| crystal | symmetry | case | theory | remark | result | experiment |
|---|---|---|---|---|---|---|
| Ag3Zn3Sn2 | Pm | biaxial ε∥ = +0.5%, (010) plane | r2SCAN+rVV10 | - | density of states N(E) averaged over approximately EF ± 0.2 eV 0.280 states/eV per atom | - |
| SnGeSi5C5 | Cm | - | DFT (r2SCAN) | - | density of states N(E) averaged over approximately EF ± 0.4 eV 0.138 states/eV per atom | - |
| GaBC | P-6m2 | - | MACE-MPA-0 (machine-learned potential) | doubtful: it relaxed to a cell whose proportions differ from the given one's by over 8%; without LO-TO splitting | highest Γ-point phonon frequency 655 cm⁻¹ | - |
| GeSe | - | sheet, +3% biaxial strain in its plane | DFT (PBE) | - | average nearest-neighbor distance 2.532 Å; thickness excluding van der Waals radii 2.523 Å; minimum first-shell coordination distance d_min of Se 2.532 Å; maximum distance from Se to its first-shell neighbors 2.684 Å | - |
| TaNbW5Mo | R3m | biaxial ε∥ = -1.6%, (0001) plane | DFT (PBEsol) | - | mean atomic volume 15.8 A^3/atom | - |
| YGa2 | P6/mmm | - | DFT (r2SCAN) | - | lowest zone-centre optic mode frequency (negative when imaginary) 52.77 cm⁻¹ | - |
| SrPb | Cmcm | -1% uniaxial strain along [100] | MACE-MPA-0 (machine-learned potential) | - | strain energy 0.532 meV/atom; σ (uniaxial, tension positive) -0.454 GPa | - |
| YInGa2N4 | I-4 | - | DFT (PBEsol) | - | computed min. direct gap 1.602 eV | - |
| LaZrNO2 | I212121 | on the lattice of LaTiNO2 | hybrid DFT (HSE06) | - | computed E_gap 3.52 eV | unstrained LaZrNO2 (Pnma): band gap 2.8 eV |
| Al2NP | P3m1 | - | PBE+D4 | - | mean atomic volume 14.8 A^3/atom | - |
| willemite-II Si3N4 | I-43d | - | PET-MAD-S 1.6+D3(BJ) (machine-learned potential) | - | mean atomic volume 9.5 A^3/atom | Si3N4 (P63/m): volume 10.39 Å³/atom (200 K, diffraction) |
| spinel MnV2O4 | - | - | DFT (PBE) | not the ground state; doubtful: it includes the strain energy of another functional's geometry | formation energy per atom -2.09 eV per atom | - |